RbKAu4P2 (I-4)
functional: LDA
V/N: 29 Å³/atom

CoNiCuSn2 (P3m1), -2% biaxial strain in the (11-20) plane
functional: CHGNet 0.3.0 (machine-learned potential)
V/N: 16 Å³/atom

AlGa3GeO8 (Cm, No. 8)
functional: r²SCAN+rVV10
V/N: 10 Å³/atom

Zr2ZnIn (Cmmm, No. 65)
functional: PBEsol
ΔEf: -0.3 eV/atom

CsRb2Ir3O6 (Cm, No. 8)
functional: optB88-vdW
remark: doubtful: it includes the strain energy of another functional's geometry
ΔEf: -1.1 eV/atom

In2O3 (P63/mmc), at 2 GPa
functional: LDA
remark: without LO-TO splitting
highest phonon wavenumber at q = 0 (without LO–TO splitting): 632 cm^-1
measured: In2O3 (cubic bixbyite, Ia-3) at ambient pressure: highest zone-centre phonon = 636.2 cm⁻¹ (single crystal, 10 K, Raman spectroscopy)

SrNiH6 (R-3m, No. 166)
functional: AM05
bulk modulus B: 38 GPa

Ag2BiGaSe4 (I-4, No. 82)
functional: EV93
theoretical band gap: 1.4 eV

Al3B2As5 (Imm2)
functional: r2SCAN
V/N: 19 Å³/atom

MgVN2 (R-3m)
functional: PET-OMAD-S (machine-learned potential)
min. optical phonon freq. at Γ (imag. as negative): 215.5 cm^-1

CoPt2Ni (P4/mmm, No. 123)
functional: SevenNet-l3i5 (machine-learned potential)
ΔEf: -0.1 eV/atom

Heusler TiCo2Al (Fm-3m, No. 225)
functional: PBEsol
net spin moment: 0.2 μ_B/atom
measured: saturation moment per atom = 0.177 μB (L2_1)

MnTe (P63/mmc, No. 194)
functional: PBEsol
remark: not the ground state
net spin moment: 1.8 μ_B/atom

ZnHgSTe (Pmm2)
functional: PBEsol
ΔEf: -0.4 eV/atom

LiHg2TlSe2O2 (C2)
functional: PBEsol
V/N: 20 Å³/atom

MgCuZn2Se4 (I-42m, No. 121)
functional: PBEsol
theoretical band gap: 0.0 eV

SnGe6Si (P3m1, No. 156)
functional: LDA
V/N: 24 Å³/atom

In5PAs2Sb2 (C2/m)
functional: HSE06
V/N: 25 Å³/atom

K4Pd2S3O3 (Cm)
functional: HSE06
mass per unit volume: 3.666 g/cm3
avg. NN distance rNN: 2.294 Å
lattice parameter a: 6.235 Å
lattice parameter b: 10.64 Å
unit-cell parameter c: 7.140 Å
interaxial angle β in the conventional cell: 101.0 degrees

Al4P3As (I-42m, No. 121), [001] axis strained uniaxially by +1.2%
functional: r2SCAN
min. optical phonon freq. at Γ (imag. as negative): 137.2 cm^-1
lattice thermal conductivity (κxx + κyy + κzz)/3 at 300 K: 50.34 W/mK
κ_lat ⊥ c at 300 K: 51.30 W/mK
κL along the c axis at 300 K: 48.41 W/mK
mean phonon thermal conductivity κph at 300 K, excluding phonon-isotope scattering: 50.34 W/mK

CsLaO2 (R3m, No. 160)
functional: r2SCAN
min. optical phonon freq. at Γ (imag. as negative): 42.12 cm^-1
lattice thermal conductivity (κxx + κyy + κzz)/3 at 300 K: 4.276 W/mK
κ_lat ⊥ c at 300 K: 4.978 W/mK
κL along the c axis at 300 K: 2.871 W/mK
mean phonon thermal conductivity κph at 300 K, excluding phonon-isotope scattering: 4.276 W/mK

BaPtInSn2 (Imm2, No. 44)
functional: SG4
remark: without LO-TO splitting
highest phonon wavenumber at q = 0 (without LO–TO splitting): 183 cm^-1

LiAuH2 (R-3m, No. 166)
functional: r2SCAN
V/N: 11 Å³/atom

BeHg4S4Se (R3m, No. 160)
functional: PBEsol
ΔEf: -0.3 eV/atom

AgIn2NiBiSb (C2), at 8 GPa
functional: PBEsol
N(E) within ~0.2 eV of EF: 0.435 states/eV per atom

TaNb2S6 (Cm)
functional: HSE06+D3(BJ)
ΔEf: -1.3 eV/atom

TlNbO4 (P2/c, No. 13)
functional: HSE06
theoretical minimum direct band gap: 3.789 eV

HfTaIn4 (P4/mmm, No. 123)
functional: PBEsol
N(E) within ~0.2 eV of EF: 0.450 states/eV per atom
Voigt–Reuss–Hill shear modulus: 35.56 GPa
Young's modulus (Voigt–Reuss–Hill average): 94.77 GPa
stiffness matrix element C11: 121.4 GPa
stiffness matrix element C12: 94.98 GPa
stiffness matrix element C13: 53.66 GPa

ZrGe (Cmcm, No. 63), -1.5% (001) biaxial strain
functional: PBEsol
N(E) within ~0.2 eV of EF: 0.324 states/eV per atom
mean magnitude of the group velocity on the Fermi surface: 4.328 10⁵ m/s
E_strained − E_unstrained: 6.253 meV/atom
average in-plane normal stress (+ tensile, − compressive): -3.679 GPa

CaCu4P2 (R-3m, No. 166), lattice fixed to that of CaCu4As2
functional: HSE06
theoretical band gap: 0.0 eV

ScMn5 (F-43m, No. 216)
functional: PBEsol
remark: not the ground state
V/N: 12 Å³/atom

MnCo (Pmma, No. 51), -0.5% (001) biaxial strain
functional: HSE06
V/N: 10 Å³/atom